Task: estimate the BEEF-vdW result for Li2BiSb (space group Fm-3m) (compare: mixture).
Answer: formation energy in BEEF-vdW -0.324 eV per atom, spread of the formation energy over BEEF-vdW's ensemble 0.090 eV per atom, energy in BEEF-vdW above the mixture of its competing phases 94 meV per atom, spread of the energy above the mixture of its competing phases 44 meV per atom and share of the ensemble in which it lies below the mixture of its competing phases 2 %

Q: What does r2SCAN meta-GGA give for LuAlF6 (space group Pca21)?
A: The formation energy is -4.02 eV per atom.

Q: What does QSGW with the vertex give for LiTaN2 (space group R-3m)?
A: The band gap by QSGW with the vertex is 2.26 eV and the least direct gap by QSGW with the vertex is 3.17 eV.

Measurements on OsSb2 (Pnnm) find a volume of 20.95 Å³/atom (diffraction).
Task: estimate the r2SCAN meta-GGA result for OsSb2 (space group I4/mcm).
Answer: volume 20.4 Å³ per atom